- Li3ErBi2 (P-3m1): SevenNet-0 (machine-learned potential) lowest optical phonon at the zone centre (negative if imaginary) 61.80 cm⁻¹
- ScNb4Fe5 (P4/mmm): optB88-vdW+SOC net magnetic moment 0.29 μB/atom
- MnPd2Al4 (R-3m): DFT (PBEsol) volume 14.8 Å³/atom
- C14H12Cl6Si2 (P-1), at 1.5 GPa: HSE06+D3 volume 12.2 Å³/atom; vs experimental value: C14H12Cl6Si2 (P-1) at ambient pressure: volume 13.78 Å³/atom (293 K, diffraction)
- VPt2SSe5 (P3m1): rVV10+SOC net magnetic moment 0.14 μB/atom
- Ni7Si (Fm-3m), -1.2% uniaxial strain along [111]: DFT (PBEsol) net magnetic moment 0.32 μB/atom
- C16H4Cl4N4 (P-1): HSE06+D3 lattice constant a 5.843 Å, lattice constant b 6.147 Å, lattice constant c 10.71 Å, density 1.774 g/cm³, mean distance to the nearest neighbour 1.314 Å, shortest distance from Cl to its first shell of neighbours 1.705 Å
- Sn4Ge5Si5 (R3m), -2% biaxial strain in the (0001) plane: DFT (r2SCAN) energy relative to the unstrained cell 10.40 meV/atom, mean in-plane stress, positive in tension -3.345 GPa
- Li2InNiF8 (Cmmm), at 9 GPa: hybrid DFT (HSE06) net magnetic moment 0.08 μB/atom
- Ba2OTe (P4/nmm), -2% biaxial strain in the (001) plane: hybrid DFT (HSE06) calculated band gap 2.60 eV; vs experimental value: unstrained Ba2OTe (P4/nmm): optical gap 3.0 eV (approximate value)
- C6H2Ga2Cl2O4 (P-1): DFT-LDA calculated band gap 1.25 eV
- YGe2 (I41/amd): DFT-LDA volume 20.4 Å³/atom